Simulation summary

Mn2FeZn (space group P4mm); r2SCAN+SOC; orbital moments (spins along c, Fe): 0.048 μB; orbital moments (spins along c, Zn): -0.002 μB; orbital moments (spins along a, Fe): 0.054 μB; orbital moments (spins along a, Zn): -0.003 μB
AuSiTh (space group P-6m2), 197Au Mössbauer parameters; r2SCAN meta-GGA; quadrupole splitting (Au): 1.24 mm/s; field gradient Vzz (Au): 11.7 ×10²¹ V/m²; field gradient's asymmetry (Au): 0.00
amorphous Sb26Se74; r2SCAN+rVV10; electronic dielectric constant: 9.29; static dielectric constant: 17.1
As2CaO6 (space group P-31m), native O interstitial; r2SCAN with HSE06 band edges (remark: further charges may be stable); transition level above valence band (+3/+1): 0.95 eV; transition level below conduction band (+3/+1): 4.76 eV
chalcopyrite BCuSe2, native B interstitial; r2SCAN with HSE06 band edges (remark: further charges may be stable); transition level above valence band (+1/-1): 1.08 eV; transition level below conduction band (+1/-1): 1.31 eV
CdSn0.65Si0.35As2 (space group I-42d), random alloy; HSE06 hybrid DFT; calculated band gap: 0.63 eV
ε-InSe, holes; HSE06+SOC; highest power factor over relaxation time (900 K): 22 ×10¹⁰ W/(m K² s)
α-GeTe; optB86b-vdW; bulk modulus: 37 GPa [lab value: bulk modulus 36.7 GPa (resonant ultrasound spectroscopy at room temperature)]